Simulation summary

r2SCAN predicts that LaYO2H2 in P-4m2 (1 + 1 superlattice) has a heat of formation of -2.43 eV/atom.
SevenNet-l3i5 (machine-learned potential) gives the Gd-Ni-Sn compound Gd2Ni2Sn in Immm a heat of formation of -0.61 eV/atom.
HSE06 gives ordered InP0.4Sb0.6 in I-4m2 a heat of formation of -0.22 eV/atom.
PET-MAD-S 1.6 (machine-learned potential) gives CuZn2AlS4 (copper zinc aluminum sulfide) in I-42m a heat of formation of -1.01 eV/atom.
r2SCAN predicts that Ti2Ru3Sb2 in R3m has a heat of formation of -0.65 eV/atom.
OFR2 predicts that RhPtCuAl in Pmmm has a heat of formation of -0.60 eV/atom.
LDA predicts that Sr3SSe2 in P-3m1 has a heat of formation of -2.18 eV/atom.
r2SCAN+SOC gives the Zr-Ir-Pd compound Zr6IrPd in I4/mmm a heat of formation of -0.44 eV/atom.
vdW-DF3-opt1 gives Li2ScGaTe4 (lithium scandium gallium telluride) in I-4 a heat of formation of -0.78 eV/atom.
r2SCAN gives CdGa4As4S in R3m a heat of formation of -0.52 eV/atom.
PET-OMAD-S (machine-learned potential) predicts that Cs2Al2Sb2S in C2/m has a heat of formation of -0.67 eV/atom.
optB88-vdW gives the Pd-Pb compound Pd5Pb7 in I4mm (remark: doubtful: it includes the strain energy of another functional's geometry) a heat of formation of -0.18 eV/atom.
HSE06 gives the W-Mo compound WMo8 in I4/mmm a heat of formation of 0.00 eV/atom.
HSE06 predicts that RbKPdC2 (rubidium potassium palladium carbide) in P3m1 has a heat of formation of -0.05 eV/atom.
HSE06 gives YLu3B4 (yttrium lutetium boride) in Cm a heat of formation of -0.43 eV/atom.
PET-OMAD-S (machine-learned potential) gives SrYAgSe3 in Cmcm a heat of formation of -1.53 eV/atom.
LDA gives 1T-MoTe2 in P-3m1 (remark: doubtful: it includes the strain energy of another functional's geometry) a heat of formation of -0.09 eV/atom. Experiment gives MoTe2 (P21/m) a formation enthalpy of -84 kJ/mol, or -0.2902 eV/atom (powder, 298.15 K, quoted from O'Hare and Hope).
PET-MAD-S 1.6 (machine-learned potential) gives Mo4RuAlN2 (molybdenum ruthenium aluminum nitride) in P-6m2 a heat of formation of -0.24 eV/atom.
vdW-DF-C09 gives the Nb-Au compound NbAu2 in Cmcm (remark: doubtful: it includes the strain energy of another functional's geometry) a heat of formation of -0.10 eV/atom.
r2SCAN predicts that Sn2Sb2Te5 in Cm has a heat of formation of -0.15 eV/atom.
PBEsol predicts that InGa3P3Sb in P3m1 has a heat of formation of -0.22 eV/atom.
MACE-MPA-0 (machine-learned potential) gives AgAlSO5 in C2/c a heat of formation of -1.69 eV/atom.
r2SCAN predicts that InGaPSb in P21/m has a heat of formation of -0.02 eV/atom.
r2SCAN gives Zr2Ge in P4/nmm a heat of formation of -0.74 eV/atom.
optB88-vdW gives the Rh-Cu compound RhCu4 in I4/m a heat of formation of 0.03 eV/atom.
PBEsol gives KNa2Au3SbP in R3m a heat of formation of -0.40 eV/atom.
RPA@r2SCAN gives Y2Co3Al in R-3m a heat of formation of -0.24 eV/atom.
AM05 gives Ga2Al4P3Bi3 in P-4m2 a heat of formation of -0.07 eV/atom.
PET-OMat-S (machine-learned potential) gives LaRu2GeSi in I4mm a heat of formation of -0.78 eV/atom.
PBEsol gives TaSnSe2 in P-6m2 a heat of formation of -0.67 eV/atom.
WC gives Sr2ScTaO6 in I4/m (remark: doubtful: it includes the strain energy of another functional's geometry) a heat of formation of -3.29 eV/atom.
LAK predicts that Ag2ZnGeTe4 in I-4 (remark: doubtful: it includes the strain energy of another functional's geometry) has a heat of formation of -0.25 eV/atom.